Computed values

Within DFT-r2SCAN, Mn2Pd (space group I4/mmm) is found to have a formation enthalpy of -0.34 eV per atom.
Within DFT-r2SCAN, F2NbO4V (space group P21/c) is found to have a net spin moment of 0.00 μB/atom.
AlNiO6Ta (space group Pnn2) was studied in r2SCAN+U, where its net spin moment equals 0.00 μB/atom.
B2CuO4 (space group R-3) was studied in r2SCAN+U, where its cell volume per atom equals 8.3 Å³ per atom. Experimentally, B2CuO4 (I-42d) has a volume of 8.82 Å³/atom (diffraction).
Within the RPA on the bulk modulus (on r2SCAN's orbitals), YAP (AlO3Y) is found to have a random phase approximation (RPA) bulk modulus B of 210 GPa. As measured, AlO3Y (Pnma) has a bulk modulus of 192 GPa (isothermal equation of state from diffraction to 8.8 GPa).
Within DFT-r2SCAN, CuO5Sr4 (space group P42/mmc) is found to have a cell volume per atom of 15.7 Å³ per atom.
Within DFT-r2SCAN, GaSiTi2 (space group P21/c) is found to have a net spin moment of 0.00 μB/atom.
Al2MgN4Zr (space group Pc) was studied in DFT-HSE06, where its calculated electronic band gap equals 4.60 eV.